Computed values

In experiments on ZnS (F-43m), the volume is 19.78 Å³/atom (diffraction). Within r2SCAN, zinc-blende ZnS [F-43m] is found to have a volume of 19.6 Å³ per atom.
monoclinic TiW$_4$ intermetallic [C2/m] was studied in r2SCAN, where its volume equals 15.9 Å³ per atom.